Computed values

[SCAN] Co3 Fe1 (space group Pm-3m, #221): net magnetic moment = 2.03 μB/atom
[DFT-LDA] Ba2FeMoSe6 (space group I4/m) (remark: doubtful): net magnetic moment = 0.18 μB/atom
[RPBE] Co1 Fe2 Pt1 (space group R3m, #160): net magnetic moment = 1.89 μB/atom
[DFT (PBEsol)] Fe1 Mn1 Ni1 O4 (space group Imma, #74), at 7.5 GPa: net magnetic moment = 0.14 μB/atom
[r2SCAN meta-GGA] Cr2 Ni1 O6 Pt1 (space group Cmmm, #65): net magnetic moment = 0.62 μB/atom
[DFT-LDA] Mn2 S7 Y2 (space group Fd-3m, #227): net magnetic moment = 0.55 μB/atom
[HSEsol] LiCrAsI (space group P3m1): net magnetic moment = 0.75 μB/atom
[r2SCAN meta-GGA] Cl1 I1 Ni1, sheet, in-plane strain: +1%, biaxial: net magnetic moment = 0.67 μB/atom
[DFT (PBE)] VZr (space group Pm-3m), +2.4% uniaxial strain along [001], other dimensions held: net magnetic moment = 0.00 μB/atom
[DFT (PBEsol)] Fe1 Mn1 Ni1 Pt1 (space group Pmmm, #47) (remark: not the ground state): net magnetic moment = 1.37 μB/atom
[DFT (PBEsol)] MnCo2Al (space group I4/mmm) (remark: doubtful): net magnetic moment = 0.00 μB/atom; vs experimental value: MnCo2Al (B2/L21): saturation moment per atom = 1 μB (spontaneous magnetisation at 4.2 or 5 K)
[DFT (PBE)] C3 In2 Mn5 (space group R-3m, #166): net magnetic moment = 0.00 μB/atom
[r2SCAN meta-GGA] C1 Fe1 V1 (space group P3m1, #156): net magnetic moment = 0.71 μB/atom
[DFT (PBE)] magnesium manganite (space group Fddd, #70): net magnetic moment = 0.00 μB/atom; vs experimental value: MgMn2O4 (phase not stated): saturation moment per atom = 0.029 μB (4.2 K, approximate)
[DFT-LDA] Cl4 Cr1 Fe1 (space group Cm, #8), (001) biaxial strain, ε = -2.4%: net magnetic moment = 1.30 μB/atom
[DFT (PBEsol)] Co1 Cr1 Hg1 Zn1 (space group P4mm, #99), at 8 GPa: net magnetic moment = 1.07 μB/atom
[r2SCAN meta-GGA] Ba2 S6 Ti1 V1 (space group P-3m1, #164), (0001) biaxial strain, ε = -2%: net magnetic moment = 0.07 μB/atom
[DFT (PBEsol)] face-centered cubic erbium: net magnetic moment = 2.19 μB/atom; vs experimental value: Er (phase not stated): saturation moment per atom = 9.1 μB (near 0 K)
[DFT (PBE)] Fe1 Mn1 Ni1 (space group I4mm, #107), [001] axis strained uniaxially by +2.25% (remark: not the ground state): net magnetic moment = 1.26 μB/atom
[rSCAN] Ga3 V1 (space group Pm-3n, #223), at 20 GPa (remark: not the ground state): net magnetic moment = 0.60 μB/atom
[TPSS] nickel: net magnetic moment = 0.61 μB/atom; vs experimental value: saturation moment per atom = 0.616 μB (near 0 K)
[r2SCAN meta-GGA] Ge4 Mn1 Ta1 (space group C2/m, #12): net magnetic moment = 0.34 μB/atom
[DFT (PBE)] L10 NiFe, (001) biaxial strain, ε = +1%: net magnetic moment = 1.64 μB/atom; vs experimental value: unstrained NiFe (alloy, Fm-3m): saturation moment per atom = 1.64 μB (magnetic induction)
[r2SCAN meta-GGA] C1 Pr3 Zn1 (space group Pm-3m, #221), fixed Pr3CdC cell: net magnetic moment = 1.52 μB/atom
[DFT (PBEsol)] Dy1 Ni2 Si2 (space group I4/mmm, #139): net magnetic moment = 0.98 μB/atom
[WC] Fe1 Mn1 Ni3 Pd3 (space group Pmmm, #47): net magnetic moment = 1.21 μB/atom
[DFT (PBE)] C14 HfFe2 (space group P63/mmc): net magnetic moment = 1.02 μB/atom; vs experimental value: HfFe2 (MgCu2 type, Fd-3m): saturation moment per atom = 0.973 μB
[DFT (PBEsol)] Al7 Co1 Cu4 Ir4 (space group Cmm2, #35): net magnetic moment = 0.14 μB/atom
[DFT (PBE)] Fe1 Ni9 Pt2 (space group Cmmm, #65), (001) biaxial strain, ε = +4.5%: net magnetic moment = 0.80 μB/atom
[DFT (PBEsol)] Al1 Mn1 Y1 (space group P4/nmm, #129), fixed YMnSi cell: net magnetic moment = 0.69 μB/atom
[PBE+U] EuPd2C2 (space group Fddd): net magnetic moment = 1.41 μB/atom
[BLYP] Fe2C (space group Pnnm), +1.5% biaxial strain in the (100) plane: net magnetic moment = 1.03 μB/atom; vs experimental value: unstrained Fe2C (ε): saturation moment per atom = 1.15 μB